DFT results

As5In6Sb (P3m1, #156); PBEsol (remark: without LO-TO splitting); highest-frequency Γ mode without LO–TO splitting: 218 cm⁻¹
MnCo3 (R-3m); PBEsol+DMFT; largest lasting magnetic moment of any d shell in the paramagnetic regime: 2.975 μB; largest instantaneous d-shell magnetic moment: 3.310 μB
MgO2Zn (P-4m2, #115), -4.5% (001) biaxial strain; MS2; average volume per atom: 11 Å^3/atom
F6LiSrZn (P312, #149), biaxially strained by +1.5% in the (0001) plane, cell otherwise fixed; MACE-MPA-0 (machine-learned potential) (remark: without LO-TO splitting); highest-frequency Γ mode without LO–TO splitting: 393 cm⁻¹
Cs4KCuO2S (P4/mmm); PBEsol; Hill shear modulus: 8.29 GPa; VRH-averaged elastic modulus E: 22.22 GPa; C11: 39.93 GPa; C12: 10.75 GPa; C13: 13.71 GPa
AtCl2Li3 (Imm2, #44), -1.2% (001) biaxial strain; HISS; theoretical E_gap: 4.5 eV
SZr (P4/nmm, #129); r2SCAN; lattice constant a: 3.593 Å; cell length c: 5.574 Å; density ρ: 5.689 g/cc; ⟨d_NN⟩: 2.622 Å; mean S–neighbor distance (6 nearest neighbors): 2.677 Å [measured: a = 3.55, c = 6.31 Å (diffraction)]
GeS2Se6Sn3 (P3m1, #156), +2.4% uniaxial deformation along [1-100], cell otherwise fixed; SevenNet-0+D3(BJ) (machine-learned potential); strain energy E_s: 3.621 meV per atom; uniaxial stress σ (positive in tension): 1.939 GPa
CsScBiH (P3m1); r2SCAN; lowest ω_opt(Γ) (< 0 if imaginary): 47.51 cm⁻¹; mean clamped-ion dielectric constant: 5.903; directionally averaged long-wavelength refractive index: 2.430
Br6KV (C2/m, #12); r2SCAN; average volume per atom: 34 Å^3/atom
BiCs2PSr2 (P4mm, #99), +3% (100) biaxial strain; r2SCAN; cell length c: 8.915 Å; density ρ: 4.032 g/cc; ⟨d_NN⟩: 3.428 Å; shortest Cs nearest-neighbour distance: 3.847 Å; first-shell Cs bond distance (max.): 4.876 Å; out-of-plane strain normal to (100): -1.252 %
Ge3Si (R3m, #160), +2% (0001) biaxial strain; LDA (remark: doubtful: the gap is so narrow that the bands may be crossed or inverted); theoretical direct band gap: 0.213 eV